[r²SCAN+rVV10] 1T-tin diselenide, atomically thin sheet, 1L: IP = 6.34 eV
[DFT-r2SCAN] ZrPtS2Se2 (Pm), sheet, 2 layers (remark: doubtful): IP = 5.21 eV
[r²SCAN+D3(BJ)] AlN (F-43m), (110) surface, 10.9 Å film: IP = 5.80 eV [experiment: AlN (P63mc): ionisation energy 9.5 eV (air-exposed epitaxial film, unchanged after sputter and anneal, synchrotron ARUPS)]
[PBE+D3(BJ)] monoclinic arsenic trioxide (As₂O₃) (P2₁/c), atomically thin sheet, 1L: IP = 6.19 eV
[DFT-PBE] orthorhombic cadmium antimonide (CdSb) (Pbca), (001) surface, 8.7-Å-thick slab: IP = 4.46 eV
[PBE+D3(BJ)] gamma-GaSe (R3m), sheet, 2 layers: IP = 5.46 eV [experiment: GaSe (P-6m2): ionisation energy 5.4 eV (ultraviolet photoemission in ultrahigh vacuum)]
[HSEsol] BiSbTe3, sheet: IP = 5.46 eV
[DFT-PBE] BiSb3S3Te3, neutral S vacancy (next to 1 Bi and 2 Sb) in a sheet, 20-atom cell (remark: doubtful): IP = 4.25 eV
[DFT-PBEsol] monoclinic yttrium niobate (YNbO₄) (P2₁), (100) surface, 10.2-Å-thick slab: IP = 6.82 eV
[DFT-PBEsol] SnSb₂Te₄, atomically thin sheet: IP = 4.87 eV
[DFT-r2SCAN] ordered Sn₀.₅Ge₀.₅O, atomically thin sheet: IP = 5.72 eV
[DFT-PBE] orthorhombic titanium orthosilicate (TiSiO₄) (Cmmm), (100) surface, 6.2-Å-thick slab: IP = 7.77 eV